r2SCAN+D3(BJ) gives Mg<sub>4</sub>Al<sub>3</sub>GaAs<sub>4</sub>O<sub>4</sub> (P1, triclinic) an average electronic part of the relative permittivity of 6.586 and a static refractive index n(0) averaged over directions of 2.566.
SCAN gives Ti3AlC (Pm-3m) (+1.5% uniaxial strain along [110]) a mean density of states in a window of roughly ±0.2 eV centred on E<sub>F</sub> of 0.579 states/eV per atom, a strain energy E<sub>s</sub> of 2.649 meV atom⁻¹ and a uniaxial normal stress (compression negative) of 3.393 GPa.
HISS predicts that La<sub>2</sub>CuAuZn<sub>4</sub>SnGe (Amm2, orthorhombic) has a computed VBM–CBM gap of 0.00 eV.
HSE06 gives BaCaMg<sub>2</sub>In<sub>2</sub> (P-3m1, trigonal) a V/N of 31.4 Å^3/atom.
Experimentally, BP (F-43m) has a smallest direct gap of 4.25 eV (film, photo- and electroreflectance). PBEsol gives wurtzite BP (-0.8% strain applied along the [11-20] axis) a computed lowest direct bandgap of 2.607 eV.
r2SCAN0 predicts that Rb3AuC4N4 (R3c) has a V/N of 22.2 Å^3/atom.
MS1 gives Al<sub>2</sub>B<sub>3</sub>As<sub>3</sub>Sb<sub>2</sub> (Imm2, orthorhombic) (external pressure of 4 GPa) a mean density of states in a window of roughly ±0.2 eV centred on E<sub>F</sub> of 0.053 states/eV per atom.
HSE06 predicts that Cu<sub>4</sub>AlGaS<sub>6</sub> (Cm, monoclinic) (biaxially strained by +2.4% in the (001) plane) has a mean density of states in a window of roughly ±0.4 eV centred on E<sub>F</sub> of 0.380 states/eV per atom, a strain energy E<sub>s</sub> of 8.653 meV atom⁻¹ and a mean in-plane stress σ<sub>∥</sub> (positive = tensile) of 3.008 GPa.
LDA gives Sc<sub>3</sub>HfSb<sub>2</sub>C<sub>2</sub> (P3m1, trigonal) an enthalpy of formation of -0.85 eV/atom.
Experiment gives BN (hexagonal (layered), P63/mmc) a smallest direct gap of 6.42 eV (film, 300 K, photocurrent excitation spectroscopy). OFR2 gives r-BN (R3m, rhombohedral) (+2% strain applied along the [11-20] axis) a computed lowest direct bandgap of 4.731 eV.
PBEsol predicts that CdIn<sub>2</sub>SnAs<sub>4</sub> (I-42m, tetragonal) has an enthalpy of formation of -0.14 eV/atom.
r²SCAN gives Ga<sub>3</sub>P<sub>2</sub>Sb (I-4m2, tetragonal) (biaxially strained by +1.6% in the (001) plane) an a of 4.078 Å, a unit cell dimension c of 16.79 Å, a density of 4.672 g/cc, a mean nearest-neighbour (NN) spacing of 2.446 Å, a distance from antimony to the closest atom in its first coordination shell of 2.596 Å and a maximum first-shell Sb–neighbour separation r<sub>max</sub> of 2.596 Å.